Calculated properties

| Compound | Space group | Case | Functional | Remark | Result | experiment |
|---|---|---|---|---|---|---|
| NbZrSi₂O₈ | I4̄m2, #119 | - | MACE-MPA-0 (machine-learned potential) | - | Hill-averaged shear modulus GH 86.40 GPa; VRH Young's modulus 226.1 GPa; elastic stiffness constant C11 335.7 GPa; elastic stiffness constant C12 73.53 GPa; elastic stiffness constant C13 139.1 GPa; elastic stiffness constant C33 436.2 GPa | - |
| Sn₃CO₈ | C2, #5 | - | PBEsol | - | Hill-averaged shear modulus GH 43.49 GPa; VRH Young's modulus 115.8 GPa | - |
| cubic barium ruthenate | - | - | PET-OMat-S (machine-learned potential) | - | Hill-averaged shear modulus GH 70.37 GPa; VRH Young's modulus 182.7 GPa; elastic stiffness constant C11 232.2 GPa; elastic stiffness constant C12 110.1 GPa; elastic stiffness constant C44 77.38 GPa | - |
| Zn4Te3Se | P-43m | - | PET-MAD-S 1.6 (machine-learned potential) | - | Hill-averaged shear modulus GH 24.94 GPa; VRH Young's modulus 64.03 GPa; elastic stiffness constant C11 70.79 GPa; elastic stiffness constant C12 38.69 GPa; elastic stiffness constant C44 33.51 GPa | - |
| Cd3Hg2S3Se2 | R3m | - | PBEsol+D3 | - | Hill-averaged shear modulus GH 13.82 GPa; VRH Young's modulus 38.99 GPa; elastic stiffness constant C11 96.80 GPa; elastic stiffness constant C12 64.02 GPa; elastic stiffness constant C13 56.94 GPa; elastic stiffness constant C33 102.4 GPa | - |
| Sr₂ZrSnO₆ | Amm2, #38 | - | rigid-ion Morse (force field) | doubtful | Hill-averaged shear modulus GH 97.38 GPa; VRH Young's modulus 244.9 GPa; Voigt-Reuss-Hill Poisson ratio ν_VRH 0.257; aggregate compressional wave velocity VP 7.215 km s⁻¹; transverse sound velocity vt of the polycrystalline aggregate 4.124 km s⁻¹; Debye temperature from elastic constants 566.7 K | - |
| TiPtSi | F-43m | - | optB88-vdW | - | Hill-averaged shear modulus GH 65.70 GPa; VRH Young's modulus 173.9 GPa; elastic stiffness constant C11 222.8 GPa; elastic stiffness constant C12 135.4 GPa; elastic stiffness constant C44 86.37 GPa | - |
| Hf₂CrCN₂ | I4/mmm, #139 | - | MACE-MPA-0 (machine-learned potential) | not the ground state | Hill-averaged shear modulus GH 126.4 GPa; VRH Young's modulus 324.4 GPa; elastic stiffness constant C11 438.4 GPa; elastic stiffness constant C12 164.7 GPa; elastic stiffness constant C13 146.4 GPa; elastic stiffness constant C33 457.5 GPa | - |
| Mn₆Zn₂CSe | P4/mmm, #123 | - | MACE-MPA-0 (machine-learned potential) | - | Hill-averaged shear modulus GH 35.52 GPa; VRH Young's modulus 94.87 GPa; elastic stiffness constant C11 244.1 GPa; elastic stiffness constant C12 15.04 GPa; elastic stiffness constant C13 31.17 GPa; elastic stiffness constant C33 221.4 GPa | - |
| Al₄PAs₃ | Pmm2, #25 | - | PBEsol | - | Hill-averaged shear modulus GH 40.99 GPa; VRH Young's modulus 104.2 GPa; Voigt-Reuss-Hill Poisson ratio ν_VRH 0.271; theoretical Vickers hardness (Hv, empirical model) 6.190 GPa; aggregate compressional wave velocity VP 6.205 km s⁻¹ | - |
| Sc₂GaBi₃ | P6̄m2, #187 | - | PET-OMat-S (machine-learned potential) | - | Hill-averaged shear modulus GH 8.90 GPa; VRH Young's modulus 25.03 GPa; elastic stiffness constant C11 50.93 GPa; elastic stiffness constant C12 49.22 GPa; elastic stiffness constant C13 28.68 GPa; elastic stiffness constant C33 89.86 GPa | - |
| In2AlPSb2 | P3m1 | - | MACE-MPA-0 (machine-learned potential) | - | Hill-averaged shear modulus GH 19.85 GPa; VRH Young's modulus 52.40 GPa; elastic stiffness constant C11 80.46 GPa; elastic stiffness constant C12 35.38 GPa; elastic stiffness constant C13 30.23 GPa; elastic stiffness constant C33 84.25 GPa | - |
| ReMoO6 | P4/mmm | - | PET-OMat-S (machine-learned potential) | - | Hill-averaged shear modulus GH 132.8 GPa; VRH Young's modulus 329.7 GPa; elastic stiffness constant C11 563.0 GPa; elastic stiffness constant C12 45.88 GPa; elastic stiffness constant C13 37.98 GPa; elastic stiffness constant C33 545.2 GPa | - |
| MgCd₂ZnO₄ | P3m1, #156 | - | SevenNet-l3i5 (machine-learned potential) | - | Hill-averaged shear modulus GH 28.44 GPa; VRH Young's modulus 78.25 GPa; elastic stiffness constant C11 137.0 GPa; elastic stiffness constant C12 81.32 GPa; elastic stiffness constant C13 84.25 GPa; elastic stiffness constant C33 179.3 GPa | - |
| GeO2 | P42/mnm | on the lattice of TiO2 | rigid-ion Morse (force field) | - | Hill-averaged shear modulus GH 99.44 GPa; VRH Young's modulus 246.1 GPa; elastic stiffness constant C11 262.1 GPa; elastic stiffness constant C12 41.47 GPa; elastic stiffness constant C13 125.2 GPa; elastic stiffness constant C33 360.2 GPa | unstrained GeO2 (P42/mnm): C11 337.2 GPa (single crystal, ultrasonics), C13 187.4 GPa (single crystal, ultrasonics), C33 599.4 GPa (single crystal, ultrasonics); unstrained GeO2 (rutile structure, P42/mnm): C12 188.2 GPa (298 K); unstrained GeO2 (rutile, P42/mnm): shear modulus 150.9 GPa (293 K, Hill average of single-crystal elastic constants, ultrasonic pulse); unstrained GeO2 (tetragonal, P42/mnm): Young's modulus 378 GPa |
| In₅GaP₆ | Cm, #8 | - | PET-MAD-S 1.6 (machine-learned potential) | - | Hill-averaged shear modulus GH 33.29 GPa; VRH Young's modulus 85.56 GPa | - |
| NaCl-type cadmium sulfide | - | - | PBEsol | - | Hill-averaged shear modulus GH 42.54 GPa; VRH Young's modulus 109.8 GPa; elastic stiffness constant C11 160.8 GPa; elastic stiffness constant C12 50.15 GPa; elastic stiffness constant C44 35.66 GPa; Voigt-Reuss-Hill Poisson ratio ν_VRH 0.290 | CdS (P63mc): shear modulus 15 GPa, Poisson's ratio 0.38; CdS (hexagonal, P63mc): Young's modulus 42 GPa (polycrystal, 293 K) |
| HfVSi2 | Pmn21 | - | PET-OMat-S (machine-learned potential) | - | Hill-averaged shear modulus GH 95.93 GPa; VRH Young's modulus 240.1 GPa | - |
| PdAgCuSb | P3m1 | - | PET-OMAD-S (machine-learned potential) | - | Hill-averaged shear modulus GH 12.39 GPa; VRH Young's modulus 35.65 GPa; elastic stiffness constant C11 95.32 GPa; elastic stiffness constant C12 90.32 GPa; elastic stiffness constant C13 102.4 GPa; elastic stiffness constant C33 160.8 GPa | - |
| Pd₃As₂Se₂ | C2/m, #12 | - | MACE-MPA-0 (machine-learned potential) | - | Hill-averaged shear modulus GH 14.36 GPa; VRH Young's modulus 38.89 GPa | - |
| FeMn₃PtNi₃ | P4̄m2, #115 | - | PET-OMat-S (machine-learned potential) | - | Hill-averaged shear modulus GH 71.54 GPa; VRH Young's modulus 175.7 GPa; elastic stiffness constant C11 184.9 GPa; elastic stiffness constant C12 113.8 GPa; elastic stiffness constant C13 64.66 GPa; elastic stiffness constant C33 139.5 GPa | - |
| zinc blende gallium antimonide | F4̄3m, #216 | - | r²SCAN | - | Hill-averaged shear modulus GH 34.77 GPa; VRH Young's modulus 85.74 GPa; elastic stiffness constant C11 86.50 GPa; elastic stiffness constant C12 36.97 GPa; elastic stiffness constant C44 43.66 GPa | shear modulus 34.2 GPa (isotropic average of measured elastic constants), Young's modulus 76 GPa (cubic, 298 K), C11 88.5 GPa (single crystal, 298 K, adiabatic), C12 40.4 GPa (single crystal, 298 K, adiabatic), C44 43.25 GPa |
| Sn₂GeSi | Pmm2, #25 | - | PET-MAD-S 1.6 (machine-learned potential) | - | Hill-averaged shear modulus GH 28.54 GPa; VRH Young's modulus 72.70 GPa | - |
| YScAlN₃ | Pm, #6 | - | MACE-MPA-0 (machine-learned potential) | - | Hill-averaged shear modulus GH 86.80 GPa; VRH Young's modulus 219.8 GPa; Voigt-Reuss-Hill Poisson ratio ν_VRH 0.266; aggregate compressional wave velocity VP 7.571 km s⁻¹; transverse sound velocity vt of the polycrystalline aggregate 4.275 km s⁻¹; Debye temperature from elastic constants 621.5 K | - |